compound, symmetry, expt., functional, remark, result
Ir5B4, P63/mmc, -, DFT (PBEsol), -, enthalpy of formation -0.20 eV/atom
alpha-copper indium diselenide, -, volume 24.24 Å³/atom (diffraction), r2SCAN meta-GGA, -, atomic volume 24.6 Å³ per atom
ScPb₂BiO₆, Fm-3m, -, AM05, without LO-TO splitting, highest Γ-point phonon frequency 763 cm^-1
HAlO₂, Pmmn, -, revPBE, doubtful: it includes the strain energy of another functional's geometry, ΔE (vs. Pnma phase) 30.01 meV per atom